Simulation summary

zincblende beryllium selenide
functional: r²SCAN+rVV10
ΔH$_f$: -0.94 eV atom⁻¹

germanium disulfide (GeS$_2$) in Pbam
functional: DFT (r2SCAN)
ΔH$_f$: -0.36 eV atom⁻¹
experimental value: GeS2 (P21/c): formation enthalpy = -125 kJ/mol, or -0.431 eV per atom (at 298 K, by fluorine bomb calorimetry)

SbI$_2$ in P4/nbm
functional: r²SCAN+D4
calculated direct band gap: 0.43 eV

Li$_4$Be$_2$GeSi in P-6m2
functional: DFT (PBEsol)
logarithmic average phonon frequency ω$_{log}$: 38.5 meV
λ⟨ω²⟩: 541 meV²

CsBaIF$_2$ in I4mm
functional: DFT (r2SCAN)
theoretical density: 4.59 g/cm^3
formation energy with respect to competing phases: 96 meV/atom
atomization energy per atom: 4.27 eV atom⁻¹

Ti2ZnC in R-3m
functional: DFT (r2SCAN)
intrinsic resistivity at 300 K: 35.6 micro-ohm cm

PbHgI$_4$ in Cm
functional: optB86b-vdW
mean atomic volume: 41.5 Å3/atom

NiGa in P6/mmm
functional: r²SCAN+rVV10
ΔH$_f$: -0.40 eV atom⁻¹
experimental value: NiGa (Pm-3m): formation enthalpy = -89.7 kJ/mol (give or take 0.02, by high-temperature direct synthesis calorimetry)

IrIBr$_2$ in C2/m
functional: r²SCAN+rVV10, averaged at 300 K
average effective mass of holes: 1.20 m₀

Zr3Te in Pm-3m
functional: DFT (r2SCAN)
total magnetic moment per atom: 0.00 μB per atom

IrBiAs in P2$_1$/c
functional: r²SCAN, of the electrons alone, at long wavelengths
n: 5.424
optical birefringence: 1.115

β-boron trioxide in Cmc2$_1$
functional: hybrid DFT (HSE06)
calculated direct band gap: 10.98 eV

titanium nitride fluoride (TiNF) in P4/nmm
functional: r²SCAN+D4
theoretical density: 4.46 g/cm^3
formation energy with respect to competing phases: 190 meV/atom

BaCuSb2 in P4/nmm
functional: r²SCAN+rVV10
lowest of the three principal plasma energies: 1.07 eV
fraction of incident solar radiation absorbed by a flat surface: 46 %
Q$_{LSP}$ (−ε′/ε″) at 1550 nm: 2.05
reflectance (1550 nm): 75 %
T$_{vis}$ (daylight, 10 nm thick film): 61 %
ΔR between polarizations at 1550 nm: 51 points

Si2ON2 in C2/c
functional: DFT (r2SCAN)
conduction-band effective mass: 0.72 m₀

LiCaMgGa in F-43m
functional: DFT (PBEsol)
ΔH$_f$: -0.21 eV atom⁻¹

CaMg$_4$Pd in Cmcm
functional: DFT (r2SCAN)
ΔH$_f$: -0.33 eV atom⁻¹

calcium thiocyanate (Ca(SCN)$_2$) in P-42$_1$m, gap: HSE06, wavelength: 546, thickness: 500
functional: an independent-particle absorption spectrum (r²SCAN, shifted to HSE06's gap)
remark: on HSE06's gap
optical absorption coefficient α at 546 nm: 0.00 per μm
maximum theoretical power conversion efficiency (PCE) of a solar absorber layer 500 nm thick: 0.0 %
n at 546 nm: 2.05
birefringence at 546 nm: 0.837
Abbe coefficient: 20.8

PbP in P-6m2
functional: DFT (r2SCAN)
mean atomic volume: 33.8 Å3/atom

PtGeSe in Pmn2$_1$, temperature: 300
functional: Boltzmann equation in PET-MAD, on a structure that the potential relaxed and DFT didn't
fractional contribution of the wave-like channel to κ$_{ph}$ at T = 300 K from the BTE using a machine-learning potential (MLP): 0.0 %
relative weight of the four-phonon channel in the scattering of phonons that carry heat, from MLIP-based Boltzmann transport at 300 K: 3 %
MFP below which phonons contribute 50% of κ$_{lat}$ at 300 K (ML potential, BTE): 109.8 nm

digenite (Cu$_9$S$_5$)
functional: r²SCAN+rVV10
maximum directional plasma frequency ω$_p$,max: 2.53 eV
plasma frequency anisotropy (ω$_p$,max − ω$_p$,min): 1.09 eV

KCu3Te2 in P-1
functional: DFT (r2SCAN)
mean atomic volume: 23.4 Å3/atom
experimental value: KCu3Te2 (C2/m): volume = 23.66 Å³/atom (diffraction)

CuSb$_5$S$_8$ in P-1
functional: hybrid DFT (HSE06)
calculated direct band gap: 1.75 eV
calculated band gap including spin-orbit coupling: 1.47 eV

RbSeO$_2$F in P2$_1$2$_1$2$_1$
functional: DFT (r2SCAN)
calculated bandgap: 4.14 eV

Ruddlesden-Popper strontium orthotitanate
functional: DFT (r2SCAN)
static relative permittivity: 59.7
experimental value: static permittivity = 37 (ceramic, microwave frequency)

KTeSe in P4$_1$2$_1$2
functional: hybrid DFT (HSE06)
calculated direct band gap: 2.23 eV

LiDyTi2O6 in Pmc21
functional: hybrid DFT (HSE06)
remark: 4f levels left out
calculated direct band gap: 4.97 eV

BiSeCl in Pnma
functional: DFT (r2SCAN)
high-frequency dielectric constant: 8.58

SrGeH in Cmcm
functional: linear response in PBEsol
electron-phonon coupling strength: 0.48

Li$_{11}$Cu$_7$Sb$_2$ in P-3m1
functional: DFT (r2SCAN)
theoretical density: 4.12 g/cm^3
formation energy with respect to competing phases: 22 meV/atom
atomization energy per atom: 2.78 eV atom⁻¹
Fermi-level density of states: 0.19 per eV per atom

SrNiCuSi in R3m
functional: DFT (r2SCAN)
mean atomic volume: 18.9 Å3/atom

LiTaOF4 in P1
functional: GW (G₀W₀@r²SCAN)
calculated bandgap: 7.70 eV